crystal & symmetry & system & experiment & functional & remark & largest single-site spin moment (m$_{max}$) [μ_B] \\
\hline
Sr$_{2}$SbSnP & P-1, no. 2 & Cd$_{\mathrm{Sb}}$ center, site fraction 1/6 & - & r2SCAN+rVV10 & doubtful: the result may have an error that comes from the set-up or the analysis & 0.108 \\
monoclinic WMnCa2O6 & P21/c & neutral vacant oxygen site (next to 1 Ca, 1 Mn and 1 W), 40-atom simulation cell & - & r2SCAN+rVV10 & not the ground state & 4.276 \\
delafossite YCuO$_{2}$ & R-3m, no. 166 & Mo$_{\mathrm{Cu}}$ center, site fraction 1/13 & - & DFT-r2SCAN & doubtful: two programs disagree under PBEsol & 2.479 \\
VSe$_{2}$ & P-6m2, no. 187 & two-dimensional structure, 1-layer & - & r2SCAN+D3(BJ) & - & 1.113 \\
Sc2VAlO6 & R3 & - & - & PBEsol+U & - & 1.840 \\
GeCu$_{2}$O$_{4}$ & Fddd, no. 70 & - & GeCu2O4 (I41/amd): ordered moment 0.89 μB (for Cu, roughly, at 2 K, by neutron diffraction, on a powder) & BEEF-vdW & - & 0.581 \\
K2NiO2 & - & (110) film, about 11 Å thick & - & rev-vdW-DF2+U & - & 1.501 \\
V2TiO5 & Cmcm & (001) surface, 9.7 Å film & - & r2SCAN+D3(BJ)-ATM & doubtful: the result may have an error that comes from the set-up or the analysis & 1.590 \\